Formula & Space group & System & Functional & Remark & Result & lab value \\
\hline
CuLiTe & F-43m, no. 216 & - & SG4 & - & elastic constant C44 29.65 GPa; Poisson's ratio (Hill average) 0.314; longitudinal speed of sound in a polycrystal 3.849 km/s; transverse speed of sound in a polycrystal 2.005 km/s; elastic Debye temperature 249.1 K & - \\
WNi2 & Immm & - & GAM & - & energy of formation 0.04 eV per atom & - \\
Sr$_{2}$Ge & Fm-3m, no. 225 & - & WC & - & volume 36.4 Å³ per atom & Sr2Ge (Pnma): volume 33.67 Å³/atom (diffraction) \\
AlK$_{2}$O$_{2}$F & P-3m1, no. 164 & in the unit cell of K$_{2}$RhO$_{2}$F & r2SCAN & - & theoretical band gap 3.97 eV & - \\
Zn$_{3}$S$_{2}$Se & Immm, no. 71 & - & MACE-MPA-0 (machine-learned potential) & - & energy of formation -0.47 eV per atom & - \\
α-quartz GeO2 & P3121 & - & LDA & - & static permittivity 6.7 & GeO2 (P42/mnm): static permittivity 14.5 (single crystal, in the basal plane, infrared reflectance) \\
AcLi$_{2}$BSe$_{4}$ & I-42m, no. 121 & - & PET-OMat-S+D3(BJ) (machine-learned potential) & - & bulk modulus 60 GPa & - \\
AuPdTi & I4mm, no. 107 & under biaxial strain of -0.5% in the (110) plane & PET-OMAD-S (machine-learned potential) & - & energy relative to the unstrained cell 0.905 meV/atom; mean in-plane stress, positive in tension -1.864 GPa & - \\
rhombohedral NbKO$_{3}$ & - & - & TM & - & volume 13.1 Å³ per atom & NbKO3 (P4mm): volume 12.98 Å³/atom (diffraction) \\
PtRh3 & Cmmm & - & PBEsol & - & energy of formation -0.01 eV per atom & - \\
HfAu3S4 & P-43m & - & HSE06 & - & energy of formation -0.44 eV per atom & - \\
AuKC$_{2}$ & P4$_{2}$/mmc, no. 131 & under biaxial strain of +2.4% in the (001) plane & EV93 & - & mean electronic relative permittivity 3.663; long-wavelength refractive index (mean over directions) 1.914; birefringence (extraordinary less ordinary index) -0.301 & - \\
Ge$_{5}$Si$_{3}$ & P-43m, no. 215 & - & SOGGA & without LO-TO splitting & top optical phonon 402 cm⁻¹ & - \\
AlAgS$_{2}$ & P3m1, no. 156 & under biaxial strain of -1% in the (10-10) plane & PBEsol & - & volume 17.7 Å³ per atom & unstrained AlAgS2 (P3m1): volume 18.14 Å³/atom (diffraction) \\
Hf6N2O & P-31m & - & BLYP & - & theoretical band gap 0.00 eV & - \\
Ba3Fe2PbS9 & P-3m1 & - & PBEsol & - & density 4.916 g/cm³; mean distance to the nearest neighbour 2.496 Å; lattice constant a 6.525 Å; lattice constant c 9.340 Å; mean distance from the S site to its first shell of neighbours 2.296 Å & - \\
Lu2N & R-3m & - & PET-OMat-S (machine-learned potential) & - & bulk modulus 82 GPa & - \\
Rh$_{2}$ZrSc & Fm-3m, no. 225 & - & r2SCAN & - & volume 17.2 Å³ per atom & - \\
alpha-PtTi & - & [100]–[010] shear strain: +2.25% & PBEsol & - & lowest optical phonon at the zone centre (negative if imaginary) 71.09 cm⁻¹ & - \\
K$_{2}$H$_{6}$PbO$_{6}$ & R-3, no. 148 & - & PBEsol & doubtful: it relaxed to a cell whose proportions differ from the given one's by over 8%; without LO-TO splitting & top optical phonon 3064 cm⁻¹ & - \\
Ga4PAsSb2 & Pmm2 & - & LDA & - & shear modulus (Hill average) 40.32 GPa; Young's modulus (Hill average) 100.7 GPa; Poisson's ratio (Hill average) 0.249; Vickers hardness (empirical estimate) 6.088 GPa; longitudinal speed of sound in a polycrystal 4.730 km/s & - \\
Rb2TeI6 & Fm-3m & - & AM05 & - & volume 45.0 Å³ per atom & - \\
Pt$_{2}$LaCaAs$_{2}$ & P-3m1, no. 164 & - & SevenNet-0 (machine-learned potential) & - & bulk modulus 74 GPa & - \\
CuSc$_{3}$O$_{6}$ & P-1, no. 2 & under biaxial strain of +3% in the (010) plane & PBEsol & doubtful & static permittivity 22.6 & - \\